LDA run on VCo3Ga2 in P4/mmm finished: theoretical bandgap = 0.00 eV
SCAN run on cubic barium hexafluorostannate in Fm-3m, #225, biaxially strained by +0.8% in the (001) plane finished: theoretical bandgap = 6.68 eV
SCAN+rVV10 run on MgGeO3 in C2/m, on the lattice of MgSiO3 finished: theoretical bandgap = 3.85 eV; vs experimental value: unstrained MgGeO3 (Pbca): optical gap = 5.68 eV (polycrystal, 295 K, diffuse reflectance)
HSE06 run on monoclinic Pb3Se4 in C2/m, #12 finished: theoretical bandgap = 0.00 eV
SG4 run on tetragonal Ta4CoSi in I422, #97, uniaxially strained by -1.6% along [110] finished: theoretical bandgap = 0.00 eV
AM05 run on tetragonal SrPdGa3 in I4mm, #107 finished: theoretical bandgap = 0.00 eV
HSE03+SOC run on orthorhombic Au6LiAg in Cmmm, #65 finished: theoretical bandgap = 0.00 eV
PBEsol+DMFT run on orthorhombic ordered Hf1.5Ti0.5CN in Cmmm, #65 finished: theoretical bandgap = 0.00 eV
PBEsol run on NbV2Mo in F-43m finished: theoretical bandgap = 0.00 eV
LAK run on orthorhombic ordered GaAs0.25Sb0.75 in Amm2, #38, constrained to the In4AsSb3 lattice finished: theoretical bandgap = 0.00 eV; vs experimental value: unstrained GaAs0.25Sb0.75 (alloy, F-43m): band gap = 0.68 eV (polycrystal, 300 K, optical)
PBEsol run on NaLi3Sr2Se4 in Cm finished: theoretical bandgap = 2.86 eV
HSE06 run on cubic NiAuTe in F-43m, #216 finished: theoretical bandgap = 0.00 eV
vdW-DF-C09 run on hexagonal KAs4O6Br in P6/mmm, #191 finished: theoretical bandgap = 2.67 eV
r2SCAN+SOC run on orthorhombic BaAsF in Cmcm, #63, biaxially strained by -2% in the (001) plane finished: theoretical bandgap = 0.00 eV
HSE06 run on tetragonal MnZn3Te4 in P-42m, #111 finished: theoretical bandgap = 2.26 eV
HISS run on In3Ga2P3As2 in Imm2 finished: theoretical bandgap = 1.64 eV
vdW-DF2 run on trigonal ordered Hf1.5Ti0.5CGe in P3m1, #156 finished: theoretical bandgap = 0.00 eV
HSE06 run on orthorhombic SnPbGe4 in Imm2, #44 finished: theoretical bandgap = 0.00 eV
PBE0 run on orthorhombic tellurium dioxide in Fdd2, #43, biaxially strained by +1% in the (001) plane finished: theoretical bandgap = 5.02 eV; vs experimental value: unstrained TeO2 (α, P41212): optical gap = 3.75 eV
HSE06 run on h-boron nitride, uniaxially strained by +1% along [11-20] finished: theoretical bandgap = 5.45 eV; vs experimental value: unstrained BN (hexagonal, P63/mmc): band gap = 5.8 eV (298 K)
HSE12 run on rhombohedral ordered Cd0.75Hg0.25Te in R3m, #160, at p = 1 GPa finished: theoretical bandgap = 1.26 eV; vs experimental value: Cd0.75Hg0.25Te (alloy, F-43m): optical gap = 1.15 eV (film, electrodeposited as x = 0.72, annealed at 300 C with Hg loss, optical absorption)
DSH+SOC run on monoclinic PbCdSn2Se4 in C2/m, #12, biaxially strained by +1.5% in the (010) plane finished: theoretical bandgap = 0.41 eV
HSE06 run on tetragonal Y6Co4NiPd in I4/mmm, #139, uniaxially strained by +1.2% along [100] finished: theoretical bandgap = 0.00 eV
WC run on tetragonal beryllium sulphide in P42/mnm, #136 finished: theoretical bandgap = 3.15 eV; vs experimental value: BeS (F-43m): band gap = 5.5 eV
WC run on monoclinic VW2S4 in C2/m, #12 finished: theoretical bandgap = 0.00 eV
r²SCAN run on VAu5 in P2/m finished: theoretical bandgap = 0.00 eV
PBE0 run on triclinic KAuSe2O8 in P-1, #2 finished: theoretical bandgap = 4.62 eV
CAM-B3LYP run on monoclinic ordered Cs0.5K0.5CdAs0.25P0.75 in Cm, #8, at p = 2 GPa finished: theoretical bandgap = 3.34 eV
WC run on tetragonal K3OI in P4/mmm, #123 finished: theoretical bandgap = 1.11 eV
DD-PBE0 run on orthorhombic GaAl5P6 in Pmm2, #25 finished: theoretical bandgap = 2.19 eV
ωB97X run on trigonal Te4As3PI4 in P3m1, #156, uniaxially strained by +1.6% along [1-100] finished: theoretical bandgap = 4.76 eV
HSE06 run on rhombohedral NaGeCl3 in R3c, #161, biaxially strained by +0.75% in the (0001) plane finished: theoretical bandgap = 4.82 eV